Calculated properties

r2SCAN+rVV10 gives Cs2PdF6 [Fm-3m] a volume of 19.4 Å³/atom. In the lab, Cs2PdF6 (Fm-3m) shows a volume of 20.25 Å³/atom (diffraction).

r2SCAN+rVV10 predicts that orthorhombic HfPbO₄ [Cmmm, no. 65] has a volume of 13.2 Å³/atom.

r2SCAN+rVV10 predicts that rhombohedral AuYTe₂ [R-3m, no. 166] has a volume of 36.6 Å³/atom.

DFT-PBE predicts that tetragonal BiZrY [P4/nmm, no. 129] has a volume of 26.8 Å³/atom.

r2SCAN+rVV10 gives tetragonal Ta₄Li₁₃O₁₆F [I4/m, no. 87] a volume of 8.8 Å³/atom.

DFT-r2SCAN gives cubic AlVFe₂ [Fm-3m, no. 225] a volume of 11.3 Å³/atom.

r2SCAN+rVV10 gives orthorhombic BaK₂Te₂ [Pnma, no. 62] a volume of 42.6 Å³/atom.

DFT-r2SCAN predicts that Na2Cu4S3 [C2/m] has a volume of 16.3 Å³/atom. In experiments on Na2Cu4S3 (C2/m), the volume is 16.50 Å³/atom (diffraction).

DFT-r2SCAN predicts that tetragonal Cu₂ErGe₂ [I4/mmm, no. 139] has a volume of 16.4 Å³/atom.

DFT-r2SCAN gives C49 hafnium digermanide a volume of 17.8 Å³/atom. Experimentally, it has a volume of 18.03 Å³/atom (diffraction).

DFT-r2SCAN predicts that tetragonal Ir₂ThB₂C [I4/mmm, no. 139] has a volume of 12.9 Å³/atom.

DFT-r2SCAN predicts that CsCuHfTe3 [Cmcm] has a volume of 32.6 Å³/atom.

DFT-r2SCAN predicts that tetragonal V₄Lu₃PbO₁₆ [I-4, no. 82] has a volume of 13.1 Å³/atom.

DFT-r2SCAN gives GdCu4Al8 [I4/mmm] a volume of 15.0 Å³/atom.

DFT-r2SCAN gives tetragonal Rh₂ThB₂C [I4/mmm, no. 139] a volume of 12.7 Å³/atom.

DFT-r2SCAN predicts that orthorhombic PtLaGe₂ [Immm, no. 71] has a volume of 20.9 Å³/atom.

DFT-PBE predicts that tetragonal Os₄CsP₃ [P4/mmm, no. 123] has a volume of 20.1 Å³/atom.

vdW-DF-cx gives defect chalcopyrite Al₂HgSe₄ [I-4, no. 82] a volume of 25.4 Å³/atom. Experiment gives it a volume of 24.99 Å³/atom (diffraction).

DFT-r2SCAN gives hexagonal AlGaGd [P-6m2, no. 187] a volume of 21.8 Å³/atom.

r2SCAN+rVV10 gives ScAs2Te2 [R-3m] a volume of 26.4 Å³/atom.

r2SCAN+rVV10 gives rhombohedral PbSnB₂O₆ [R-3, no. 148] a volume of 12.0 Å³/atom.

r2SCAN+rVV10 gives monoclinic ThCaAsI₃ [P2₁/m, no. 11] a volume of 36.3 Å³/atom.

DFT-r2SCAN predicts that rhombohedral CuNiCo₂ [R-3m, no. 166] has a volume of 10.8 Å³/atom.

DFT-r2SCAN predicts that orthorhombic LiCl·H₂O [Cmcm, no. 63] has a volume of 11.1 Å³/atom. In experiments on LiCl·H2O (Cmcm), the volume is 11.26 Å³/atom (173 K, diffraction).